DFT results

## rhombohedral MgScHfTiO6 (R3, no. 146), pH: 7
a Pourbaix diagram (r2SCAN, with tabulated energies of ions and oxides) results
ΔG_pbx (pH 7, 1.23 V): 0.32 eV/atom
proportion of atoms other than O and H forming aqueous or gaseous species at 1.23 V and pH 7: 25 %
V(O-containing solid products)/V(parent) at pH 7, E = 1.23 V: 0.9

## n = 2 Ruddlesden–Popper Sr3Ti2O7, pH: 7, window: pH
a Pourbaix diagram (r2SCAN, with tabulated energies of ions and oxides) results
ΔG_pbx (pH 7, 1.23 V): 0.25 eV/atom
proportion of atoms other than O and H forming aqueous or gaseous species at 1.23 V and pH 7: 60 %
V(O-containing solid products)/V(parent) at pH 7, E = 1.23 V: 0.4

## monoclinic Co5Ni2In11 (C2, no. 5), pH: 7
a Pourbaix diagram (r2SCAN, with tabulated energies of ions and oxides) results
ΔG_pbx (pH 7, 1.23 V): 3.72 eV/atom
proportion of atoms other than O and H forming aqueous or gaseous species at 1.23 V and pH 7: 11 %
V(O-containing solid products)/V(parent) at pH 7, E = 1.23 V: 2.6

## antiperovskite La3AlN (Pm-3m, no. 221), pH: 7
a Pourbaix diagram (r2SCAN, with tabulated energies of ions and oxides) results
ΔG_pbx (pH 7, 1.23 V): 6.97 eV/atom
proportion of atoms other than O and H forming aqueous or gaseous species at 1.23 V and pH 7: 80 %
V(O-containing solid products)/V(parent) at pH 7, E = 1.23 V: 0.4

## monoclinic CaBe5P4 (P2/m, no. 10), pH: 7
a Pourbaix diagram (r2SCAN, with tabulated energies of ions and oxides) results
ΔG_pbx (pH 7, 1.23 V): 6.75 eV/atom
proportion of atoms other than O and H forming aqueous or gaseous species at 1.23 V and pH 7: 25 %
V(O-containing solid products)/V(parent) at pH 7, E = 1.23 V: 2.3

## orthorhombic Sr2ScO3 (Immm, no. 71), pH: 7
a Pourbaix diagram (r2SCAN, with tabulated energies of ions and oxides) results
ΔG_pbx (pH 7, 1.23 V): 1.21 eV/atom
proportion of atoms other than O and H forming aqueous or gaseous species at 1.23 V and pH 7: 67 %
V(O-containing solid products)/V(parent) at pH 7, E = 1.23 V: 0.3